1. TaRhCoPt (Pmmm), -1% uniaxial strain along [001]: SevenNet-0 (machine-learned potential) V/N 14.4 A^3/atom
2. Co2 Cr1 Sn1 (Fm-3m): GGA-PBEsol V/N 12.9 A^3/atom
3. B1 F5 Sr1 (Pmn2₁): GGA-PBEsol V/N 11.8 A^3/atom
4. C1 La1 N2 O2 Y1 (P3m1): MS-B86bl (remark: doubtful: the cell isn't fully relaxed) V/N 15.5 A^3/atom
5. Co7 V3 (C2/m): PET-OMAD-S (machine-learned potential) V/N 10.6 A^3/atom
6. Ag1 Bi2 Pd9 (P4/mmm), at 8 GPa: GGA-PBEsol V/N 15.5 A^3/atom
7. A15 Mo3Pt (Pm-3n), +2% biaxial strain in the (001) plane: r2SCAN meta-GGA V/N 16.0 A^3/atom; vs lab value: unstrained Mo3Pt (Pm-3n): volume 15.50 Å³/atom (diffraction)
8. Pt1 S2 Ta1 Te2 (P2/m): vdW-DF-cx V/N 21.9 A^3/atom